Calculated properties

- ordered Cs0.5Rb0.5I in P-3m1, no. 164: DFT (PBE) direction-averaged hole mass mh (harmonic mean) 1.333 m0, Hill-averaged shear modulus GH 5.84 GPa, VRH-averaged elastic modulus E 15.07 GPa, second-order elastic constant C11 19.17 GPa, second-order elastic constant C12 9.62 GPa
- ZrTi4V2N7 in R3m, no. 160: DFT (PBE) lattice parameter along the a axis 3.014 angstrom, lattice parameter c 51.72 angstrom, mass per unit volume 5.911 g cm⁻³, mean nearest-neighbor separation 2.114 angstrom, d_min(Ti–first shell) 2.109 angstrom, largest Ti–ligand distance in the first coordination shell 2.140 angstrom
- Mn2AsPS6, ultrathin sheet, biaxial in-plane strain ε = +3%: DFT-LDA E_vac − E_CBM 5.46 eV
- HfNi2Si2 in I4/mmm, no. 139, (001) in-plane biaxial strain of -1%: DFT (PBEsol) V/N 13.1 Å³/atom
- SnBr2 in Pnma, no. 62, (001) in-plane biaxial strain of -2.4%: rev-vdW-DF2 direction-averaged hole mass mh (harmonic mean) 1.414 m0, energy relative to the unstrained structure 2.902 meV/atom, mean in-plane stress (negative in compression) -0.578 GPa
- BaSrSnTiO6 in Pmmm, no. 47, uniaxial [001] strain of +1%: DFT (PBEsol) theoretical direct gap Eg,dir 2.927 eV
- NbSiO4 in P2, no. 3: MACE-MPA-0 (machine-learned potential) (remark: doubtful: it relaxed to a cell whose proportions differ from the given one's by over 8%) V/N 18.3 Å³/atom
- ordered InAs0.25P0.75 in P-43m, no. 215: GFN1-xTB (tight binding) V/N 26.9 Å³/atom
- ordered In0.25Ga0.75P in R3m, no. 160: DFT (PBEsol) (remark: doubtful) relative permittivity εr (electronic contribution, averaged over directions) 11.01, zero-frequency electronic refractive index (directional average) 3.318
- Mg2SnSiO6 in R3, +3% uniaxial strain along [0001]: r2SCAN meta-GGA (remark: doubtful) direction-averaged hole mass mh (harmonic mean) 2.041 m0
- AuPF4 in Cmmm, no. 65: r²SCAN+D3(BJ) V/N 15.1 Å³/atom
- Zr2VN3 in P-3m1, on the lattice of Zr2NbN3: DFT (PBE) DOS within ~0.2 eV of EF 0.671 states/eV per atom, spin polarisation of the electronic states near the Fermi level 41.59 %, highest spin moment of any atom 0.989 μ_B
- Ga5Al3Te8 in P3m1: PET-OMat-S+D3(BJ) (machine-learned potential) second-order elastic constant C44 9.87 GPa, νH 0.189
- LiYSeTe in P3m1: DFT (PBE) E_form -1.49 eV/atom
- MnFe3 in P4/mmm: r2SCAN meta-GGA (remark: doubtful) V/N 12.6 Å³/atom
- magnesite (MgCO3) in R-3c: optB88-vdW V/N 9.5 Å³/atom; vs experiment: volume = 9.32 Å³/atom (diffraction)
- BaFeV3O10 in P-1, no. 2: r2SCAN meta-GGA net spin moment 0.00 Bohr magnetons per atom
- Ti5NbN6 in P-3m1, no. 164: MACE-MPA-0 (machine-learned potential) E_form -1.65 eV/atom
- Sr2ZrSnO6 in Pmm2: revTPSS (remark: doubtful: it includes the strain energy of another functional's geometry) E_form -2.82 eV/atom
- half-Heusler TiNiSn in F-43m, no. 216: rev-vdW-DF2 lowest ω_opt(Γ) (< 0 if imaginary) 215.9 cm⁻¹
- NiFe in P2/m, no. 10, +2.25% shear, axes [100] and [010]: vdW-DF-cx DOS within ~0.2 eV of EF 0.823 states/eV per atom, spin polarisation of the electronic states near the Fermi level -58.67 %, highest spin moment of any atom 2.662 μ_B; vs experiment: unstrained Fe0.5Ni0.5 (alloy, Fm-3m): ordered moment = 2.6 μB (for Fe, neutron diffraction and magnetometry)
- AlB2-type CrB2, pressurized to 8 GPa: RPBE DOS within ~0.2 eV of EF 0.657 states/eV per atom, mean Fermi speed 3.186 10⁵ m/s, spin polarisation of the electronic states near the Fermi level 46.76 %, highest spin moment of any atom 1.496 μ_B; vs experiment: CrB2 (P6/mmm): ordered moment = 0.5 μB (for Cr, in a cycloidal order, by neutron scattering, on a very thin sample)
- AgBiS2 in R-3m, +3.6% uniaxial strain along [11-20], other dimensions held: CHGNet 0.3.0+D3(BJ) (machine-learned potential) (remark: without LO-TO splitting) highest-frequency Γ mode without LO–TO splitting 191 cm⁻¹
- CdZnO2 in P3m1: DFT (PBE) E_form -1.18 eV/atom
- pyrochlore Pb2Ta2O7: DFT (PBE) mass per unit volume 9.321 g cm⁻³, mean nearest-neighbor separation 2.106 angstrom, lattice parameter along the a axis 10.82 angstrom, average nearest-neighbor distance at the 2-coordinate Pb site 2.342 angstrom
- CoIrNi2Si4 in Pm, no. 6: r2SCAN meta-GGA DOS within ~0.2 eV of EF 0.324 states/eV per atom
- Zn6HgTe7 in R3m: PET-OMAD-S (machine-learned potential) Hill-averaged shear modulus GH 20.28 GPa, VRH-averaged elastic modulus E 53.21 GPa, second-order elastic constant C11 77.92 GPa, second-order elastic constant C12 32.87 GPa, second-order elastic constant C13 28.74 GPa, second-order elastic constant C33 87.65 GPa
- CdTe, (111) in-plane biaxial strain of +1%: GW (G₀W₀@PBE) theoretical direct gap Eg,dir 1.315 eV; vs experiment: unstrained CdTe (sphalerite, F-43m): band gap = 1.5 eV (at Γ)
- RbZn4As3 in P4/mmm, no. 123, uniaxial [110] strain of +0.8%: DFT (PBEsol) energy relative to the unstrained structure 0.124 meV/atom, tension-positive uniaxial stress 0.303 GPa
- Ba3Si6N4O9 in P3, no. 143, +3% (0001) biaxial strain, out-of-plane dimension fixed: SevenNet-l3i5 (machine-learned potential) energy relative to the unstrained structure 18.32 meV/atom, mean in-plane stress (negative in compression) 6.374 GPa
- Heusler Ni2MnSn in Fm-3m, no. 225: rSCAN net spin moment 1.09 Bohr magnetons per atom; vs experiment: saturation moment per atom = 1.02 μB
- zinc-blende HgSe in F-43m, +2.4% biaxial strain in the (111) plane: Stillinger-Weber (force field) energy relative to the unstrained structure 8.421 meV/atom, mean in-plane stress (negative in compression) 1.960 GPa